| compound | symmetry | case | method | remark | result | expt. |
|---|---|---|---|---|---|---|
| Cu2ZnSnS3Se | P1 | +2% uniaxial strain along [010], other dimensions held | r²SCAN | - | average nearest-neighbor distance 2.352 angstrom; minimum first-shell coordination distance d_min of Sn 2.458 angstrom; maximum first-shell bond length around tin 2.557 angstrom | - |
| ordered TlI0.5Cl0.5 | Amm2 | +0.5% biaxial strain parallel to (001) | rVV10 | doubtful | maximum first-shell bond length around thallium 3.823 angstrom | - |
| MnPd5P | P4/mmm | lattice parameters set to MnNi5P values | HSE | - | density of states within about 0.2 eV of the Fermi energy 0.170 states/eV per atom; spin polarization near the Fermi level 42.76 %; largest on-site spin moment 4.185 μB | - |
| Cd2Sn2As2BiSb | C2 | - | r²SCAN | - | cell length a 14.21 angstrom; b 6.302 angstrom; c-axis length 6.456 angstrom; crystallographic density Dx 6.079 g/cm³; average nearest-neighbor distance 2.712 angstrom; conventional unit cell angle β 117.0 ° | - |
| MoRhP | P-62m | - | GGA-PBEsol | - | stiffness matrix element C33 411.0 GPa; stiffness matrix element C44 146.7 GPa; νH 0.301; polycrystalline P-wave velocity 6.759 km/s; transverse elastic wave velocity in the polycrystal 3.606 km/s; θD^el 505.2 K | - |
| indium phosphide | P42/mnm | - | rMGGAC | - | calculated smallest direct gap 2.034 eV | InP (sphalerite, F-43m): band gap 1.35 eV (at Γ) |
| chlorine | Cmce | at 4 GPa | rVV10 | without LO-TO splitting | highest Γ-point phonon frequency 432 cm⁻¹ | Cl (Cmce) at ambient pressure: highest zone-centre phonon 540 cm⁻¹ (15 K, Raman spectroscopy) |
| Hg6SeTe5 | P3m1 | - | r²SCAN | - | softest optical mode frequency at q = 0 (negative if unstable) 14.58 cm⁻¹ | - |
| ordered Cd0.2Hg0.6Zn0.2S | R3m | - | AM05 | doubtful: the gap is so narrow that the bands may be crossed or inverted | calculated energy band gap 0.02 eV | - |
| CaBi2SnO6 | R3 | uniaxial [11-20] strain of +1%, laterally clamped | GGA-PBEsol | without LO-TO splitting | highest Γ-point phonon frequency 587 cm⁻¹ | - |
| CdBe2Zn2Se5 | R3m | - | HISS+SOC | - | calculated smallest direct gap 2.676 eV | - |
| BaMg3O4 | Cmmm | - | r²SCAN | - | formation energy -2.55 eV per atom | - |
| TiTaMnPt | F-43m | - | MACE-MPA-0 (machine-learned potential) | doubtful: the cell is unstable against strain in DFT | bulk modulus B0 167 GPa | - |
| CsBi2F7 | Cmmm | - | GGA-PBEsol | - | mh* (harmonic average over directions) 0.789 m_e; G_VRH 17.03 GPa; Hill Young's modulus EH 45.86 GPa; νH 0.347; polycrystalline P-wave velocity 3.532 km/s | - |
| dihafnium silicide | I4/mcm | - | GGA-PBEsol | - | softest optical mode frequency at q = 0 (negative if unstable) 108.8 cm⁻¹ | - |
| monoclinic silver carbonate | - | +0.75% biaxial strain parallel to (010) | r²SCAN | without LO-TO splitting | highest Γ-point phonon frequency 1514 cm⁻¹ | - |